Simulation summary

When Mg2RhIn5 (P4/mmm) is calculated with r²SCAN, the volume per atom is 22.4 Å3/atom.
When MnGe2 (I4/mcm) is calculated with r²SCAN, the volume per atom is 15.2 Å3/atom.
When TlBSe3 (#9) is calculated with r²SCAN, the volume per atom is 25.2 Å3/atom. Experiment gives TlBSe3 (Cc) a volume of 24.00 Å³/atom (diffraction).
We ran r²SCAN on the silver mercury aluminum sulfide AgHg2AlS4 (#121) and found that its volume per atom is 23.5 Å3/atom.